First-principles data

ZrSi (zirconium silicide) (P6_3/mmc, No. 194), +1.6% (0001) biaxial strain by LDA -> volume 20 Å³/atom; vs experiment: unstrained ZrSi (Cmcm): volume = 17.49 Å³/atom (diffraction)
β-MnO2 (P42/mnm), at 5 GPa by PET-OMat-S (machine-learned potential) -> volume 10 Å³/atom; vs experiment: MnO2 (P42/mnm) at ambient pressure: volume = 9.30 Å³/atom (diffraction)
Ga2InBN4 (Pm, No. 6) by PET-OMAD-S (machine-learned potential) -> volume 11 Å³/atom
wurtzite ZnSe (P63mc) by CHGNet 0.3.0 (machine-learned potential) -> volume 24 Å³/atom; vs experiment: volume = 22.39 Å³/atom (diffraction)
HfPdSi (hafnium palladium silicide) (Pnma, No. 62) by PET-MAD-S 1.6+D3(BJ) (machine-learned potential) -> volume 16 Å³/atom; vs experiment: volume = 16.05 Å³/atom (diffraction)
LaHfFe4Si4 (lanthanum hafnium iron silicide) (C2/m, No. 12) by SevenNet-0 (machine-learned potential) -> volume 15 Å³/atom
CuPt-ordered InGaSb2 (R3m), at 1.5 GPa by CHGNet 0.3.0 (machine-learned potential) (remark: doubtful: it relaxed to a cell whose proportions differ from the given one's by over 8%) -> volume 32 Å³/atom
Ti2VWSi8 (titanium vanadium tungsten silicide) (C222, No. 21) by CHGNet 0.3.0 (machine-learned potential) -> volume 14 Å³/atom
GeSi4 (R-3m, No. 166) by PBE -> volume 21 Å³/atom
calcite-type ScBO3 by PBEsol -> volume 10 Å³/atom; vs experiment: volume = 9.93 Å³/atom (diffraction)
TaNbO4 (P21/c), -1% biaxial strain in the (010) plane by r2SCAN -> volume 12 Å³/atom
Pr4Fe3Sb8 (praseodymium iron antimonide) (I-42m, No. 121) by PBE -> volume 26 Å³/atom
10H-SiC (P3m1, No. 156), -2.4% uniaxial deformation along [0001] by EDIP (force field) -> volume 10 Å³/atom; vs experiment: unstrained SiC (P3m1): volume = 10.34 Å³/atom (diffraction)
MgCdZnO3 (magnesium cadmium zinc oxide) (P3m1, No. 156), -0.5% (0001) biaxial strain by MACE-MPA-0 (machine-learned potential) -> volume 14 Å³/atom
CsSnBrI2 perovskite (P4/mmm, No. 123), +1.5% (001) biaxial strain by r2SCAN -> volume 47 Å³/atom
MoVS4 (molybdenum vanadium sulfide) (P-6m2, No. 187), at 0.5 GPa by LDA (remark: doubtful) -> volume 16 Å³/atom
Sr2H2ClBr (P4mm, No. 99) by PBEsol -> volume 20 Å³/atom
VO2 (vanadium oxide) (I4/m, No. 87), moments aligned ferromagnetically by PBE -> volume 12 Å³/atom; vs experiment: VO2 (P21/c): volume = 9.79 Å³/atom (diffraction)
AlGaCO (R3m, No. 160), at 10 GPa by PBEsol -> volume 11 Å³/atom
bct Sn (I4/mmm, No. 139), -3.6% uniaxial deformation along [100] by MACE-MPA-0 (machine-learned potential) -> volume 28 Å³/atom; vs experiment: unstrained Sn (I4/mmm): volume = 29.51 Å³/atom (diffraction)
YNbO4 (yttrium niobium oxide) (P-4m2, No. 115) by SevenNet-l3i5 (machine-learned potential) -> volume 12 Å³/atom; vs experiment: YNbO4 (C2/c): volume = 12.22 Å³/atom (diffraction)
Al5P4As (Imm2) by PBE -> volume 21 Å³/atom
CoPdNiSi6 (Imm2) by r2SCAN -> volume 14 Å³/atom
ZrNbF6 (Fm-3m), +1% biaxial strain in the (111) plane by SevenNet-l3i5 (machine-learned potential) -> volume 19 Å³/atom
NbP (niobium phosphide) (I4_1md, No. 109) by LDA -> volume 15 Å³/atom
ZrTiO4 (zirconium titanium oxide) (P-4m2, No. 115), at 12 GPa by PBEsol -> volume 10 Å³/atom
TaNb4N5 (Amm2) by PBEsol -> volume 11 Å³/atom
Pb4GeSn3 (P2, No. 3), +2% uniaxial deformation along [001] by PET-OMat-S (machine-learned potential) -> volume 38 Å³/atom
NbCr2Si6 (C222), -2% biaxial strain in the (001) plane by PET-MAD-S 1.6 (machine-learned potential) -> volume 12 Å³/atom
AlIn3N4 (Pm-3m) by PET-OMAD-S (machine-learned potential) -> volume 12 Å³/atom
15R-ZnS by SevenNet-0 (machine-learned potential) -> volume 20 Å³/atom; vs experiment: volume = 19.85 Å³/atom (15-layer polytype, diffraction)
Cs3RbF4 (cesium rubidium fluoride) (Cmmm, No. 65), -0.75% uniaxial deformation along [100] by PBE -> volume 27 Å³/atom